Computed values

In the lab, Tl2O3 (Ia-3) shows a volume of 14.62 Å³/atom (diffraction). r2SCAN meta-GGA gives orthorhombic Tl2O3 [#62] a volume of 15.2 Å³ per atom.